{"formula": "chalcopyrite As2SnZn", "case": "at a pressure of 1.5 GPa", "xc": "DFT (PBE)", "unit-cell parameter a [angstrom]": 5.889, "cell length c [angstrom]": 11.83, "density ρ [g/cc]": 5.406, "mean nearest-neighbour distance [angstrom]": 2.515, "shortest Sn–X distance (X in the first shell) [angstrom]": 2.640, "longest Sn bond length in the first coordination shell [angstrom]": 2.640, "lab value": "As2SnZn (I-42d) at ambient pressure: a = 5.851, c = 11.703 Å (experimental value quoted from earlier work), density = 5.53 g/cm³ (298 K, pycnometry)"}